{"formula": "Zr2Ti3N5", "sg": "I4/mmm", "case": "C substituting for N (next to 1 Ti and 5 Zr), 10% C", "xc": "WC", "density of states within about 0.4 eV of the Fermi level [states/eV per atom]": 0.397}
{"formula": "orthorhombic InI(010) surface", "sg": "Cmcm, no. 63", "case": "12.5 Å thick film", "xc": "r2SCAN+rVV10+SOC", "computed smallest direct gap [eV]": 1.839}
{"formula": "Zr2Ti2CrN5", "sg": "Immm", "case": "(010) surface, 6.5 Å film", "xc": "DFT-r2SCAN", "computed band gap [eV]": 0.0}
{"formula": "Ti4Ru2C3N3", "sg": "Pm", "xc": "DFT-PBEsol", "energy of formation [eV/atom]": -0.7}
{"formula": "monoclinic GeSiN₂O", "sg": "Cm, no. 8", "case": "Ga dopant on a Si site (GaSi), with 25% gallium", "xc": "DFT (LDA)", "computed gap between filled and empty levels [eV]": 0.000}
{"formula": "orthorhombic Co₂C(001) surface", "sg": "Pnnm, no. 58", "case": "5.7 Å thick film", "xc": "DFT (LDA)", "surface energy [J/m2]": 3.4}
{"formula": "rhombohedral BiInO₃", "sg": "R32, no. 155", "case": "neutral H at an interstitial site (Hᵢ), relative to the pure elements, supercell of 30 atoms", "xc": "DFT-PBE", "remark": "doubtful: it includes the strain energy of another functional's geometry", "defect formation energy [eV]": 1.4}
{"formula": "cubic In", "sg": "Im-3m, no. 229", "case": "substitutional Bi atom (BiIn), 1-in-32 replacement", "xc": "DFT-r2SCAN", "remark": "doubtful", "density of states within about 0.4 eV of the Fermi level [states/eV per atom]": 0.538}
{"formula": "hexagonal RbC₈", "sg": "P6/mmm, no. 191", "xc": "DFT (LDA)", "remark": "without LO-TO splitting", "top optical phonon [cm-1]": 1396, "lab value": "RbC8 (Fddd): highest zone-centre phonon 1490 cm⁻¹ (4 K, Raman)"}
{"formula": "Hg2ZnTe3", "sg": "Imm2", "case": "(010) surface, 20.6 Å film", "xc": "DFT-PBE", "ionization energy [eV]": 5.0}
{"formula": "trigonal Ta₂Pt₂S₅ClSe₂", "sg": "P3m1, no. 156", "case": "widely separated impurity pair", "xc": "PBE+D3(BJ)", "remark": "doubtful: the cells may differ in a second way, such as a distortion that only some of them made, so their differences needn't come from the stated change", "density of states within about 0.4 eV of the Fermi level [states/eV per atom]": 0.382}
{"formula": "V₂AlC MAX phase(10-10) surface", "case": "5.0 Å thick film", "xc": "DFT-r2SCAN", "surface energy [J/m2]": 3.0}
{"formula": "hexagonal ZrCl₃", "sg": "P6₃/mcm, no. 193", "case": "Ti dopant on a Zr site (TiZr), with 16.7% titanium", "xc": "PBE+D3(BJ)", "lattice constant a [Å]": 6.318, "lattice constant c [Å]": 5.970, "mean distance from the doped site to its 6 nearest neighbours [Å]": 2.461, "change in volume per atom [%]": -1.030}
{"formula": "TiS₃", "case": "2D sheet", "xc": "DFT-PBEsol", "ionization energy [eV]": 5.4}
{"formula": "trigonal InGa₃Se₂S₂", "sg": "P3m1, no. 156", "case": "Fe dopant on a Ga site (FeGa) (next to 1 In and 3 Se), 1-in-12 replacement", "xc": "PBE+D3(BJ)", "lattice constant a [Å]": 3.767, "lattice constant c [Å]": 15.60, "mean distance from the doped site to its 4 nearest neighbours [Å]": 2.450, "change in volume per atom [%]": -0.965}
{"formula": "tetragonal YScN₂", "sg": "P4/mmm, no. 123", "case": "neutral interstitial N (Nᵢ), 32 atoms per supercell", "xc": "DFT-r2SCAN", "largest shift of a host atom [Å]": 0.622}
{"formula": "rhombohedral Ga₂AsBi", "sg": "R3m, no. 160", "case": "neutral interstitial Ga (Gaᵢ), 28 atoms per supercell", "xc": "DFT-r2SCAN", "density of states within about 0.4 eV of the Fermi level [states/eV per atom]": 0.125}
{"formula": "AgP2BiSe6", "case": "neutral P vacancy (site 1 of 2) in a sheet, 30-atom cell, from the pure elements", "xc": "DFT-r2SCAN", "remark": "doubtful: it includes the strain energy of another functional's geometry", "defect formation energy [eV]": 3.0}
{"formula": "rhombohedral PbMgSSe(11-20) surface", "sg": "R3m, no. 160", "case": "4.0 Å thick film", "xc": "HSE06@PBE", "computed smallest direct gap [eV]": 3.519}
{"formula": "rock-salt HfC(001) surface", "sg": "Fm-3m, no. 225", "case": "11.6 Å thick film", "xc": "WC", "remark": "doubtful: it includes the strain energy of another functional's geometry", "surface energy [J/m2]": 2.0, "lab value": "HfC (phase not stated): mean surface energy 1.825 J/m² (1773 K, multiphase equilibrium)"}
{"formula": "Ti3CN2", "sg": "P-3m1", "case": "(10-10) surface, 5.2 Å film", "xc": "DFT-PBEsol", "work function [eV]": 3.8}
{"formula": "monoclinic Sn₂GeSiO₈", "sg": "Pm, no. 6", "xc": "DFT-HSE06", "computed band gap [eV]": 3.4}
{"formula": "orthorhombic NbV₂As", "sg": "Ama2, no. 40", "xc": "PET-OMAD-S (machine-learned potential)", "energy of formation [eV/atom]": -0.4}
{"formula": "face-centered cubic Ti(110) surface", "case": "10.0 Å thick film", "xc": "DFT-PBEsol", "surface energy [J/m2]": 2.1, "lab value": "Ti (P63/mmc): mean surface energy 1.7 J/m²"}